Simulation summary

crystal & space group & system & functional & remark & enthalpy of formation [eV per atom] & experimental value \\
\hline
Ti3 W1 & #166 & - & r2SCAN & - & 0.06 & - \\
CaMn2Te3 & P-3m1 & - & PBEsol & not the ground state & -0.42 & - \\
C1 O1 Pb1 Sn1 & #156 & - & MACE-MPA-0 (machine-learned potential) & doubtful: it includes the strain energy of another functional's geometry & 0.02 & - \\
CuInS2 & P3m1 & - & PBE & doubtful: it includes the strain energy of another functional's geometry & -0.41 & CuInS2 (I-42d): formation enthalpy = -221.7 kJ/mol \\
Zn4CI4 & I4/mmm & - & PBEsol & - & 0.28 & - \\
N2 Ti1 W1 & #156 & - & PBEsol & doubtful: it includes the strain energy of another functional's geometry & -0.86 & - \\
MgSnSeTe & Ima2 & - & r2SCAN & - & -0.64 & - \\
In2Ga2SbAs3 & R3m & - & PET-OMat-S (machine-learned potential) & - & -0.19 & - \\
As1 Ca3 Sb1 & #25 & - & PBE & - & -0.92 & - \\
Al2 C1 Ge1 Mg1 & #156 & - & PBEsol & doubtful: it includes the strain energy of another functional's geometry & 0.15 & - \\
Co2 Hf1 Mo1 Si2 & #26 & - & PBE & - & -0.70 & - \\
Ti3AlC2 & P63/mmc & - & PBE & - & -0.83 & - \\
Ge1 O2 Sn1 & #129 & - & rev-vdW-DF2 & - & -1.33 & - \\
Ge1 Mo1 & #198 & - & PET-MAD-S 1.6 (machine-learned potential) & - & -0.09 & - \\
Lu2Cr12As7 & Pm & - & PBE & - & -0.25 & - \\
C4 Si3 Zr1 & #156 & - & PBE & doubtful: it includes the strain energy of another functional's geometry & -0.11 & - \\
TaVGe2 & R-3m & - & PBE & not the ground state & 0.10 & - \\
N1 Zr1 & #216 & - & PET-OMat-S (machine-learned potential) & - & -1.48 & N1 Zr1 (Fm-3m): formation enthalpy = -87 kcal/mol (298 K) \\
Cl1 H2 Li2 P1 & #38 & - & PBE+D3 & doubtful: it includes the strain energy of another functional's geometry & -0.68 & - \\
Mn1 Nb1 P2 & #164 & - & PBE & - & -0.75 & - \\
Co2 Fe3 & #123 & - & SevenNet-l3i5 (machine-learned potential) & - & -0.08 & - \\
Al1 In2 N4 Sb1 & #82 & - & r2SCAN & - & -0.10 & - \\
ZrMoN2 & P-6 & - & PBEsol & - & -1.11 & - \\
SrSiAs & R3 & - & PBEsol & - & -0.48 & - \\
Ag5 F6 Li1 & #164 & - & r2SCAN & doubtful: it includes the strain energy of another functional's geometry & -1.48 & - \\
ZrSiC2 & P63mc & - & PBE & - & -0.01 & - \\
Re1 S6 Se2 W3 & #156 & - & PBE & doubtful: it includes the strain energy of another functional's geometry & -0.64 & - \\
Se3 Sn1 Ta1 Te1 & #156 & - & r²SCAN+rVV10 & doubtful: it includes the strain energy of another functional's geometry & -0.41 & - \\
O3 Y2 & #191 & input structure in space group P-62m & MACE-MPA-0+D3(BJ) (machine-learned potential) & - & -3.53 & O3 Y2 (C-type, Ia-3): formation enthalpy = -1905 kJ/mol \\
Fe1 Mn1 Ni3 Pd3 & #115 & - & PBEsol & - & -0.08 & - \\
V2 W1 & #227 & - & PET-OMAD-S (machine-learned potential) & - & -0.04 & - \\
Hf1 Pt1 S4 & #10 & - & PBE+D3(BJ) & - & -0.99 & - \\